{"compound": "KYF2I2", "space_group": "No. 160", "method": "SevenNet-l3i5+D3(BJ) (machine-learned potential)", "remark": "without LO-TO splitting", "highest optical phonon frequency at Γ [cm^-1]": 464}
{"compound": "FeNi3Si2", "space_group": "No. 164", "method": "MACE-MPA-0 (machine-learned potential)", "cell volume per atom [Å³ per atom]": 10.9}
{"compound": "GeSi3", "space_group": "No. 115", "system": "-4.5% (001) biaxial strain", "method": "DFT (PBE)", "lowest zone-centre optic mode frequency (negative when imaginary) [cm^-1]": 112.4}
{"compound": "MnCrGa2", "space_group": "No. 225", "method": "r²SCAN+rVV10", "mean density of states in a window of roughly ±0.2 eV centred on EF [states/eV per atom]": 0.420, "⟨vF⟩ [10⁵ m/s]": 4.294, "spin polarization ratio near the Fermi energy [%]": -58.48, "maximum atom-resolved spin moment [μ_B]": 2.480}
{"compound": "ReO3-type WO3", "system": "-0.75% (110) biaxial strain", "expt.": "unstrained WO3 (P21/c): volume 13.22 Å³/atom (diffraction)", "method": "rVV10", "cell volume per atom [Å³ per atom]": 14.1}
{"compound": "InB2N3", "space_group": "Fmm2", "method": "DFT-LDA", "calculated minimum direct band gap [eV]": 2.887}
{"compound": "K3TiF7", "space_group": "No. 127", "method": "DFT (PBE)", "remark": "without LO-TO splitting", "highest optical phonon frequency at Γ [cm^-1]": 614}
{"compound": "ZrAl2", "space_group": "No. 227", "method": "DFT (PBE)", "remark": "doubtful: differences from other cells or methods may come from unequal k-meshes, smearings or other settings", "lowest zone-centre optic mode frequency (negative when imaginary) [cm^-1]": 152.2}
{"compound": "Li3Ag", "space_group": "No. 225", "method": "DFT (PBE)", "cell volume per atom [Å³ per atom]": 16.8}
{"compound": "NaMgVO4", "space_group": "Cmcm", "system": "-1% uniaxial strain along [001]", "method": "DFT (PBEsol)", "calculated minimum direct band gap [eV]": 3.634}
{"compound": "Sn2CSe6", "space_group": "No. 21", "system": "under an applied pressure of 6 GPa", "method": "DFT (PBEsol)", "cell volume per atom [Å³ per atom]": 27.8}
{"compound": "In6GaAs7", "space_group": "No. 160", "system": "+1% (0001) biaxial strain, out-of-plane dimension fixed", "method": "DFT (PBE)", "strain energy Es [meV per atom]": 2.047, "average in-plane stress (tensile positive) [GPa]": 1.145}
{"compound": "LiTa2O5", "space_group": "No. 62", "method": "HSEsol", "remark": "doubtful: a missing or small moment may come from starting with too little spin, or none", "calculated bandgap energy [eV]": 0.00}
{"compound": "Mg2Zn3O5", "space_group": "No. 8", "method": "DFT (PBE)", "remark": "without LO-TO splitting", "highest optical phonon frequency at Γ [cm^-1]": 562}
{"compound": "Si5C3Ge2", "space_group": "No. 119", "system": "-1.5% (001) biaxial strain", "method": "DFT (PBEsol)", "cell volume per atom [Å³ per atom]": 13.5}
{"compound": "Ta2Ru2RhCo3", "space_group": "No. 12", "method": "r2SCAN meta-GGA", "remark": "doubtful: it includes the strain energy of another functional's geometry", "ΔHf [eV per atom]": -0.15}
{"compound": "BaPbSn2O6", "space_group": "No. 121", "system": "+1.5% (001) biaxial strain", "method": "DFT (PBE)", "cell volume per atom [Å³ per atom]": 14.6}
{"compound": "TiSn3S5Se3", "space_group": "P3m1", "system": "-1.2% uniaxial strain along [1-100]", "method": "PBE+D3(BJ)", "cell volume per atom [Å³ per atom]": 22.5}
{"compound": "defect stannite ZnIn2Se4", "method": "DFT (PBE)", "remark": "doubtful: it includes the strain energy of another functional's geometry", "structural energy difference relative to the Aem2 form [meV per atom]": -9.140}
{"compound": "CdZnO2", "space_group": "R3m", "system": "+1% biaxial strain in the (11-20) plane", "method": "DFT (PBE)", "cell length a [Å]": 3.444, "lattice parameter c [Å]": 17.40, "ρ [g/cm³]": 5.909, "mean NN distance [Å]": 2.054, "distance from cadmium to the closest atom in its first coordination shell [Å]": 2.198, "first-shell Cd bond distance (max.) [Å]": 2.238}
{"compound": "TiVO4", "space_group": "No. 113", "system": "uniaxial strain ∥ [110]: -3%", "method": "DFT (PBEsol)", "cell length a [Å]": 4.495, "lattice parameter c [Å]": 5.864, "ρ [g/cm³]": 4.566, "mean NN distance [Å]": 1.856, "distance from vanadium to the closest atom in its first coordination shell [Å]": 1.796, "first-shell V bond distance (max.) [Å]": 2.036}
{"compound": "PbAl2ZrO6", "space_group": "R32", "method": "DFT (PBE)", "ΔHf [eV per atom]": -2.54}
{"compound": "SiGe", "space_group": "P3m1", "method": "Tersoff (force field)", "Voigt–Reuss–Hill shear modulus [GPa]": 56.36, "VRH-averaged elastic modulus E [GPa]": 138.8, "stiffness matrix element C11 [GPa]": 166.5, "stiffness matrix element C12 [GPa]": 52.40, "stiffness matrix element C13 [GPa]": 39.87, "stiffness matrix element C33 [GPa]": 178.8}
{"compound": "B3 ZnO", "expt.": "ZnO (P63mc): highest zone-centre phonon 551.7 cm⁻¹ (single crystal, 10 K, inelastic neutron scattering)", "method": "WC", "remark": "without LO-TO splitting", "highest optical phonon frequency at Γ [cm^-1]": 386}
{"compound": "LaYO3", "space_group": "P3m1", "system": "+3% uniaxial strain along [11-20]", "method": "DFT (PBEsol)", "remark": "without LO-TO splitting", "highest optical phonon frequency at Γ [cm^-1]": 494}
{"compound": "NaBaHfBiO6", "space_group": "No. 216", "method": "DFT (PBE)", "ρ [g/cm³]": 7.281, "mean NN distance [Å]": 2.254, "cell length a [Å]": 8.374, "mean bond length between the Hf site and its 6 nearest neighbours [Å]": 2.072}
{"compound": "ZrTiSi4", "space_group": "No. 22", "system": "uniaxial strain ∥ [100]: +1.2%", "method": "PET-OMat-S (machine-learned potential)", "strain energy Es [meV per atom]": 1.755, "σ (uniaxial, tension positive) [GPa]": 2.989}
{"compound": "Mo4Se4TeS3", "space_group": "Cm", "system": "+3% uniaxial strain along [100]", "method": "PBE+D3(BJ)", "CBM effective mass [m_0]": 0.60}
{"compound": "Y5N3P2", "space_group": "R-3m", "method": "LAK", "calculated bandgap energy [eV]": 0.00}
{"compound": "Fe2TiO5", "space_group": "Cmc21", "system": "-1.5% uniaxial strain along [100]", "expt.": "unstrained Fe2TiO5 (pseudobrookite, Cmcm): density 4.39 g/cm³ (calculated from unit cell, X-ray)", "method": "DFT (PBE)", "cell length a [Å]": 3.682, "b lattice parameter [Å]": 10.07, "lattice parameter c [Å]": 10.06, "ρ [g/cm³]": 4.267, "mean NN distance [Å]": 1.922, "distance from titanium to the closest atom in its first coordination shell [Å]": 1.891}
{"compound": "NaBiTi2O6", "space_group": "No. 12", "system": "+1% (100) biaxial strain", "method": "r2SCAN meta-GGA", "cell volume per atom [Å³ per atom]": 15.5}
{"compound": "Ge2ZrTiO6", "space_group": "No. 99", "method": "DFT (PBEsol)", "cell volume per atom [Å³ per atom]": 13.0}